ordered In0.25Ga0.75As (space group #38), point defect V_Ga (q = 0) (site 2 of 2), 32-atom cell, from the pure elements by r2SCAN → E_form 3.71 eV
(110)-oriented half-Heusler YPtSb surface, 13.8 Å film by LDA → calculated band gap 0.00 eV; vs experimental value: bulk YPtSb (F-43m): band gap 0.16 eV (high-temperature resistivity)
(11-20)-oriented ordered Cd0.5Zn0.5S0.5Se0.5 surface (space group #156), 4.1 Å film by PBE0@PBE → conduction band minimum below the vacuum level 3.07 eV
CoNi3O6 (space group #146) by PBEsol (remark: doubtful: it includes the strain energy of another functional's geometry) → ΔH_mix relative to Ni2O3 (R-3c) and Co2O3 (R-3c) 2.289 meV per atom
ordered Mg0.25Cd0.5Zn0.25Te (space group #82), point defect Bi_Te, 25% Bi by PBEsol → a 6.273 Å, lattice parameter c 13.32 Å, average distance from the impurity site to the 4 nearest atoms 2.805 Å, relative variation of the volume per atom 1.323 %
(0001)-oriented hexagonal La2O3 surface (space group #164), 6.2 Å film by r2SCAN → average nearest-neighbor distance ⟨d_NN⟩ 2.424 Å, film thickness (nucleus to nucleus) 4.220 Å, shortest interatomic distance 2.349 Å
Al4P2S3 (space group #187) by PET-OMAD-S (machine-learned potential) → enthalpy of formation -0.53 eV atom⁻¹
wurtzite MgTe, point defect O_i (q = 0), 36-atom cell by PBE → calculated widest gap in the density of states around E_F 1.769 eV, calculated occupied-unoccupied gap 1.769 eV; vs experimental value: undoped MgTe (β, wurtzite, P63mc): band gap 3.49 eV (direct)
ordered NaPt2Se1.5S1.5 (space group #8) by PBE → average distance between Na and its 6 nearest neighbours 3.155 Å
K2HfCl6 (space group #225) by PBE → cell volume per atom 29.8 Å3/atom
ordered Ge0.5Si0.5O2 (space group #113), point defect Sb_Ge, 1 in 4 by PBE (remark: doubtful: it includes the strain energy of another functional's geometry) → energy of substitution 3.65 eV
(10-10)-oriented VMoN2 surface (space group #164), 9.6 Å film by r2SCAN → surface energy γ 2.26 J/m^2
HfZr2TiO8 (space group I-4), Fe substituting for Ti, 1 in 4 by r2SCAN → energy of substitution 7.66 eV
(100)-oriented Al4BSb5 surface (space group #44), 4.2 Å film by PET-MAD-S 1.6+D3(BJ) (machine-learned potential) → surface energy γ 0.68 J/m^2
LaBiAl2O6 (space group #146) by PBEsol → calculated band gap 3.13 eV
ThCoSn (space group #189) by r2SCAN → DOS within ~0.4 eV of E_F 0.464 states/eV per atom
Ca4Hf3SnO12 (space group #2) by LDA → enthalpy of formation -3.55 eV atom⁻¹
(001)-oriented B20 OsSi surface, 9.5 Å film by PBEsol → surface energy γ 2.99 J/m^2
PdAu (space group #166) by LAK (remark: doubtful) → DOS within ~0.4 eV of E_F 0.583 states/eV per atom
ordered Ba0.5Ca0.5SnO3 (space group #225) by PBEsol → modulus of rigidity (Hill average) 92.50 GPa, Young's modulus (Voigt–Reuss–Hill average) 231.7 GPa, highest Γ-point phonon frequency of the simulation cell 795.2 cm^-1, Poisson's ratio (Hill) 0.253, polycrystalline P-wave velocity 6.681 km/s, isotropic aggregate V_S 3.844 km/s
(0001)-oriented α-quartz GeO2 surface (space group #154), 9.6 Å film by PBE → conduction band minimum below the vacuum level 4.93 eV
(010)-oriented orthorhombic PtSi surface, 5.4 Å film by r2SCAN → surface energy γ 1.57 J/m^2
NiTi2 (space group Fm-3m), (111) surface, 10.1 Å film by MEAM (force field) → surface energy γ 2.48 J/m^2
BaPbS2O8 (space group #26), point defect Pb_S (q = 0) (site 1 of 2), 24-atom cell, from the pure elements by PBE (remark: doubtful: the cell, or its vacuum, may be too small for this result) → E_form 7.71 eV